Simulation summary

Compound, Symmetry, Functional, Remark, Result, experimental value
rhombohedral NaAsF6, R-3, r²SCAN, -, avg. Bader vol. (Na) 8.3 Å3; avg. Bader vol. (As) 5.0 Å3; avg. Bader vol. (F) 15.7 Å3, -
monoclinic La6Sb2AsSe3, "C2/m, No. 12", r2SCAN+rVV10, -, E_form -1.96 eV atom⁻¹, -
TiRhSi2, Pnma, r²SCAN, "metallic, and in good metals electrons carry most of the heat", ratio of bulk modulus to shear modulus 1.69; longitudinal wave velocity 7.08 km/s; transverse sound velocity 4.07 km/s; mean sound speed 4.52 km/s; Debye characteristic temperature 558 K; minimal lattice thermal conductivity (k_min) 1.5 W/m-K, -
trigonal KPaV2O8, "P-3m1, No. 164", r²SCAN, -, distance to the convex hull 0.0 meV per atom; energy of cohesion 6.20 eV atom⁻¹; volumetric mass density 3.83 g/cc; formation energy per atom including spin-orbit coupling -2.932 eV atom⁻¹, -
monoclinic AlCl4, "C2/m, No. 12", r2SCAN+rVV10, -, average electron effective mass 1.60 m₀, -
monoclinic Li3Y2PuSe6, "C2/m, No. 12", r²SCAN, -, distance to the convex hull 0.0 meV per atom; energy of cohesion 4.51 eV atom⁻¹; volumetric mass density 5.37 g/cc; formation energy per atom including spin-orbit coupling -1.885 eV atom⁻¹, -
BaScGa, P4/nmm, r²SCAN, -, reflectivity at 450 nm 46 %; reflectivity at 550 nm 48 %; reflectivity at 633 nm 51 %; reflectivity at 650 nm 52 %, -
hexagonal Hf3V2Ge3, "P63/mcm, No. 193", r²SCAN, -, PDOS(EF) of hafnium 5d orbitals per eV per atom of Hf 0.49; PDOS(EF) of vanadium 3d orbitals per eV per atom of V 0.64; PDOS(EF) of germanium 4s orbitals per eV per atom of Ge 0.005; PDOS(EF) of germanium 4p orbitals per eV per atom of Ge 0.056, -
tetragonal VW3Cr2, "P4/mmm, No. 123", r²SCAN, -, main component Vzz of the EFG tensor at V 1.24 ×10²¹ V/m²; vanadium electric field gradient (EFG) asymmetry parameter 0.00; absolute value of the nuclear quadrupole coupling constant of vanadium 1.56 MHz; highest nuclear quadrupole resonance frequency of vanadium 0.335 MHz; main component Vzz of the EFG tensor at Cr -0.64 ×10²¹ V/m²; chromium electric field gradient (EFG) asymmetry parameter 0.00, -
orthorhombic Mg2Pd5Si, "Pbam, No. 55", r²SCAN, -, imaginary part of the interband dielectric function at 0.5 eV 28; imaginary part of the interband dielectric function at 0.75 eV 42; imaginary part of the interband dielectric function at 1 eV 59; imaginary part of the interband dielectric function at 1.25 eV 45; imaginary part of the interband dielectric function at 1.5 eV 39; imaginary part of the interband dielectric function at 2 eV 19, -
Ag3Bi3MnSe8, R-3m, r2SCAN+rVV10, -, net magnetization 0.22 μB per atom, -
MoO2, Fm-3m, r2SCAN+U, -, C11 614 GPa; C12 126 GPa; C44 144 GPa, -
hexagonal Sc5ZrIn3, "P63/mcm, No. 193", r²SCAN, -, D(EF) 0.69 per eV per atom, -
monoclinic Gd2O3, C2/m, HSE, -, computed VBM–CBM gap 5.29 eV, "optical gap = 5.1 eV (roughly, at an unstated temperature, by electron energy-loss spectroscopy, on a thinned polycrystal)"
Tl3Y2SbS6, C2/m, r2SCAN+rVV10 shifted to the HSE06 gap, -, "index of refraction at 589 nm for light polarized 32° from the c-axis 3.51; n (E ∥ b, λ = 589 nm) 3.61; refractive index at 589 nm for light polarized at 14° to a 3.66", -
CaV4O4(PO4)4, P-1, r2SCAN+U, -, E_form -2.45 eV atom⁻¹, -